First-principles data

FeB-type YCu (Pnma) by DFT (PBE) → volume 21.4 Å³/atom
trigonal HfSiC2 (P3m1) by MACE-MPA-0 (machine-learned potential) → energy of formation -0.12 eV/atom
SnGe3 (P-4m2) by DFT (PBEsol) → energy of formation 0.04 eV/atom
WC-type VN by revTPSS → calculated band gap 0.00 eV; vs experimental value: VN (NaCl type, Fm-3m): band gap 0 eV (a metal, no gap)
α-Si3N4 (P31c), -0.8% biaxial strain in the (10-10) plane by MACE-MPA-0 (machine-learned potential) → volume 10.5 Å³/atom; vs experimental value: unstrained Si3N4 (P31c): volume 10.49 Å³/atom (diffraction)
trigonal RhCo2 (P-3m1) by r2SCAN+rVV10 → density of states within about 0.2 eV of the Fermi level 1.010 states/eV per atom, mean Fermi velocity 3.663 10⁵ m/s, spin polarisation near the Fermi level -68.99 %, largest spin moment on one atom 1.970 μB
tetragonal Ruddlesden-Popper Sr3Hf2O7, at 10 GPa by DFT (PBE) → change in volume -6.191 %
CdF2, sheet, +1.6% uniaxial strain along a shortest lattice vector by r2SCAN meta-GGA (remark: without LO-TO splitting) → top optical phonon 322 cm-1
LiF (Fm-3m) by r2SCAN meta-GGA → lattice constant a 3.979 Å, density 2.735 g/cm³, mean distance to the nearest neighbour 1.989 Å; vs experimental value: a = 4.02 Å, density 2.64 g/cm³ (cubic, 298 K)
trigonal Al3InN2As2 (P3m1), P3m1 order with 33% unlike pairs by CHGNet 0.3.0 (machine-learned potential) (remark: doubtful: it relaxed to a cell whose proportions differ from the given one's by over 8%) → volume 17.7 Å³/atom
triclinic CdHg5Te6 (P1) by r2SCAN meta-GGA → lattice constant a 4.607 Å, lattice constant b 8.134 Å, lattice constant c 11.23 Å, density 8.004 g/cm³, mean distance to the nearest neighbour 2.723 Å
tetragonal EuAl4 (I4/mmm) by DFT (PBEsol) (remark: doubtful) → spin polarisation near the Fermi level 29.97 %
orthorhombic FeSb (Cmcm), +1% biaxial strain in the (001) plane by rSCAN → density of states within about 0.4 eV of the Fermi level 0.691 states/eV per atom, largest spin moment on one atom 2.187 μB
Ge2ZrTiO6 (P4mm) by DFT (PBEsol) → hole mass (harmonic mean over directions) 0.634 m_e, energy relative to the Pmm2 structure -7.81 meV/atom
tetragonal SnWS5 (I4mm) by DFT-LDA → calculated band gap 0.00 eV
monoclinic SnGeSi2O8 (C2) by DFT (PBE) (remark: doubtful: it includes the strain energy of another functional's geometry) → energy of formation -2.00 eV/atom
RbKLu2S4 (C2/m) by HSE06 hybrid DFT → calculated band gap 3.35 eV
orthorhombic Ti4Ga3Al (Pmmm) by DFT (PBEsol) → energy of formation -0.50 eV/atom
orthorhombic BaNi2B2O7 (Cmcm) by PBE+U → lattice constant a 11.73 Å, lattice constant b 8.774 Å, lattice constant c 5.859 Å
tetragonal BaIrAgIn2 (I4mm), -1% uniaxial strain along [110] by r2SCAN meta-GGA → density of states within about 0.2 eV of the Fermi level 0.565 states/eV per atom, energy relative to the unstrained cell 0.351 meV/atom, uniaxial stress, positive in tension -0.383 GPa
CuAu-ordered Ga2AsSb (P-4m2) by PET-OMat-S (machine-learned potential) → elastic constant C44 42.09 GPa, Poisson's ratio (Hill average) 0.237, Vickers hardness (empirical estimate) 4.956 GPa, longitudinal speed of sound in a polycrystal 4.280 km/s, transverse speed of sound in a polycrystal 2.514 km/s, elastic Debye temperature 277.0 K
cubic CdCuAl4O8 (F-43m) by MACE-MPA-0 (machine-learned potential) → shear modulus (Hill average) 67.61 GPa, Young's modulus (Hill average) 178.8 GPa, elastic constant C11 219.8 GPa, elastic constant C12 141.9 GPa, elastic constant C44 97.77 GPa
cubic Li2CdPb (Fm-3m), on the lattice of Li2MgPb by revPBE → lowest optical phonon at the zone centre (negative if imaginary) 67.54 cm⁻¹
Ca2MgCr2O7 (Cmc21) by r2SCAN meta-GGA → net moment 0.33 μB/atom